DFT results

monoclinic wolframite scandium orthoniobate, Cd_Nb center, 1 in 4 / r²SCANh / computed widest gap near the Fermi level 2.795 eV / computed gap between filled and empty levels 0.705 eV / net spin moment of the cell 3 μB / largest spin moment on one atom 0.827 μB [observed: undoped ScNbO4 (monoclinic wolframite-type, P2/c): band gap 4.8 eV (powder, UV-vis diffuse reflectance)]
K4Ta3NbO12 in Im-3m, neutral O vacancy (next to 1 Nb and 1 Ta), 40-atom cell / hybrid DFT (HSE06) (remark: doubtful: the moment doesn't fit the electron count, so bands are partly filled on this k-mesh) / computed widest gap near the Fermi level 2.721 eV / computed gap between filled and empty levels 0.000 eV / net spin moment of the cell 1 μB / largest spin moment on one atom 0.229 μB
Ti3IrPdIn3 in P-6, Mo_Ti center, 1 in 9 / PET-OMat-S (machine-learned potential) / substitution energy 1.54 eV
Sc2SnO2 in I4/mmm / DFT (LDA) / elastic constant C33 128.4 GPa / elastic constant C44 14.93 GPa / Poisson's ratio (Hill average) 0.318
Fe3Al2B2(100) in Cmmm, 4.3 Å film / PBEsol+DMFT / largest lasting moment of a d shell in the paramagnet 2.498 μB / largest instantaneous moment of a d shell 2.688 μB
CsAgC2 in P42/mmc / hybrid DFT (HSE06) / lattice constant a 5.294 Å / lattice constant c 8.965 Å [observed: a = 5.247 Å]
Pd2Au3CuSn6(10-10) in P-3m1, 7.2 Å film / DFT (PBEsol) / surface energy 0.89 J/m²
MgTeMoO6, Ta_Mo center in a sheet, 1 in 4 / DFT (r2SCAN) / electron affinity 7.56 eV
L10 NiFe, Nb_Ni center, 1 in 16 / MACE-MPA-0 (machine-learned potential) / substitution energy 0.62 eV
Mg4ZnHg3F8 in R-3m / DFT (r2SCAN) / volume 16.8 Å³ per atom
Pd2Ni(100) in I4/mmm, 6.8 Å film / hybrid DFT (HSE06) / work function 4.21 eV
LiSn3BiTe5(11-20) in R3m, 8.8 Å film / HSEsol / computed band gap 1.05 eV
TaNb5B8 in C2 / hybrid DFT (HSE06) / volume 10.3 Å³ per atom
Y6RuSb2 in P-62m / DFT (PBEsol) / formation energy -0.71 eV per atom
MgPb4S4Se in Imm2 / DFT (r2SCAN) / formation energy -0.82 eV per atom
Ni5Si(010) in Cmmm, 5.1 Å film / DFT (PBEsol) / surface energy 2.62 J/m²